Simulation summary

Ba2CaTeO6 in I4/m by PET-MAD-S 1.6 (machine-learned potential) -> cell volume per atom 15 A^3/atom
HfZr2SiO8 in Amm2, lattice fixed to that of HfZr2GeO8 by r2SCAN+rVV10 -> electron band mass 0.80 mₑ
Ti3PtSi4 in Pm, +3% (001) biaxial strain by PBEsol -> lattice parameter a 5.072 Å, unit cell dimension b 3.828 Å, c lattice constant 6.081 Å, calculated density 6.357 g/cm3, average nearest-neighbour interatomic distance 2.509 Å, min. Pt–1NN distance 2.476 Å
Cu2SnMoTe6 in R3 by r2SCAN -> DOS near EF (about ±0.2 eV) 0.529 states/eV per atom
In2AlP3 in P3m1 by PBE+D4 -> cell volume per atom 24 A^3/atom
AsBiO4 in Cmcm by HSE06 -> calculated band-gap energy 3.0 eV
C15 TaV2, ε_[001] = +2%, uniaxial by LDA -> calculated band-gap energy 0.0 eV; vs measured: unstrained TaV2 (C-15, Fd-3m): band gap 0 eV (a metal, no gap)
ordered Cd0.5Hg0.5BeS2 in P3m1 by PET-OMat-S (machine-learned potential) -> shear modulus (VRH average) 26.27 GPa, Young's modulus (Voigt–Reuss–Hill average) 69.23 GPa, elastic stiffness constant C11 84.78 GPa, elastic stiffness constant C12 42.37 GPa, elastic stiffness constant C13 44.78 GPa, elastic stiffness constant C33 157.3 GPa
Mn2NiZn in P4/mmm by PBEsol -> DOS near EF (about ±0.2 eV) 0.725 states/eV per atom, Fermi velocity averaged over the Fermi surface 3.241 10⁵ m/s, spin polarization near the Fermi level -44.95 %, largest single-site spin moment (m_max) 3.329 μ_B
Ta3AlC2 in P63/mmc, -1% uniaxial strain along [0001] by r2SCAN -> cell volume per atom 13 A^3/atom; vs measured: unstrained Ta3AlC2 (P63/mmc): volume 13.18 Å³/atom (293 K, diffraction)
Al8C3Si3 in Cm, -2% (001) biaxial strain by PBE -> lattice parameter a 18.52 Å, unit cell dimension b 3.094 Å, c lattice constant 7.610 Å, calculated density 2.573 g/cm3, average nearest-neighbour interatomic distance 2.136 Å, min. C–1NN distance 1.961 Å
M-yttrium tantalate by PET-OMat-S (machine-learned potential) -> softest optical mode frequency at q = 0 (negative if unstable) 109.8 1/cm
Cr4TiVC4 in C2/m, lattice fixed to that of Cr4HfVC4 by r2SCAN -> magnetic moment 0.5 μB/atom
1T-chromium ditelluride by optB88-vdW -> cell volume per atom 27 A^3/atom
ordered Hg0.5Zn0.5Te in R3m, +2.4% (11-20) biaxial strain by PBE -> softest optical mode frequency at q = 0 (negative if unstable) 30.46 1/cm
ordered Ba0.5Sr0.5HfO3 in P4/mmm, [001]–[110] shear strain: +4.5% by GLLB-SC (remark: doubtful: the result may have an error that comes from the set-up or the analysis) -> electron band mass 0.55 mₑ
ZrTiO4 in Cmmm, -0.5% biaxial strain in the (001) plane by vdW-DF-C09 -> hole effective mass (harmonic mean over directions) 1.868 mₑ
Mo12Pt2AgAl in P2/m by EAM (force field) -> cell volume per atom 16 A^3/atom
Ni2Cu3Co3 in P-6m2 by PBE -> calculated band-gap energy 0.0 eV
Zr3Ta5C8 in R-3m by rSCAN -> DOS near EF (about ±0.4 eV) 0.263 states/eV per atom
PbSnBr4 in R-3m by rev-vdW-DF2 -> bulk modulus 16 GPa
Ba2LaTaO6 in C2/m by r2SCAN+rVV10 (remark: doubtful) -> hole effective mass (harmonic mean over directions) 1.813 mₑ
SrNi2As2 in P4/nmm, lattice fixed to that of SrPt2As2 by r2SCAN -> DOS near EF (about ±0.2 eV) 0.702 states/eV per atom
Li2CuN in P3m1, uniaxial strain ∥ [11-20]: +4.5%, transverse dimensions constant by PBE -> DOS near EF (about ±0.2 eV) 0.074 states/eV per atom, strain energy 7.727 meV/atom, σ_uniaxial (tensile > 0) 4.432 GPa